First-principles data

| compound | space group | case | functional | remark | result | experiment |
|---|---|---|---|---|---|---|
| CoCuAl | P3m1 | - | r2SCAN meta-GGA | - | magnetic moment 0.47 μB per atom | - |
| Ba2OsAlS6 | Fm-3m | - | MACE-MPA-0 (machine-learned potential) | without LO-TO splitting | highest zone-center phonon 360 cm⁻¹ | - |
| Ag5PS4Cl2 | Amm2 | uniaxial [001] strain of +1% | PET-OMAD-S (machine-learned potential) | - | volume 20.6 Å³ per atom | unstrained Ag5PS4Cl2 (Amm2): volume = 21.53 Å³/atom (diffraction) |
| Lu2In3Ga3 | Pmm2 | - | DFT-LDA | doubtful | density of states within about 0.2 eV of the Fermi level 0.385 states/eV per atom | - |
| Na9Ga4 | Cmcm | biaxially strained by -1.5% in the (001) plane | r2SCAN+D4 | doubtful | density of states within about 0.4 eV of the Fermi level 0.391 states/eV per atom | - |
| LaMnRuSi2 | I-4m2 | -1.5% uniaxial strain along [100] | SevenNet-l3i5 (machine-learned potential) | - | energy relative to the unstrained cell 1.337 meV/atom; uniaxial stress, positive in tension -1.602 GPa | - |
| BN | P-6m2 | - | GW (G₀W₀@LDA) | - | calculated band gap 5.87 eV | optical gap = 6.04 eV (deep-UV cryogenic micro-photoluminescence of the exciton) |
| Ni9Ga3C | P4/mmm | biaxially strained by -1.5% in the (001) plane | GGA-PBE | - | strain normal to the (001) plane 1.979 % | - |
| WMo2C3 | P-6m2 | - | SevenNet-l3i5 (machine-learned potential) | - | shear modulus (Hill average) 164.4 GPa; Young's modulus (Hill average) 431.3 GPa; elastic constant C11 563.5 GPa; elastic constant C12 295.1 GPa; elastic constant C13 222.7 GPa; elastic constant C33 856.8 GPa | - |
| B2NP | P-6m2 | P = 1 GPa | BLYP+D3(BJ) | - | hole mass (harmonic mean over directions) 0.125 m_e | - |
| ScN | P-6m2 | - | GGA-PBE | - | formation energy -1.42 eV per atom | ScN (Fm-3m): formation enthalpy = -284.5 kJ/mol (single crystal, 298 K) |
| rock-salt RbBr | Fm-3m | - | GGA-PBE | - | formation energy -1.85 eV per atom | formation enthalpy = -394.6 kJ/mol (cubic, 298 K) |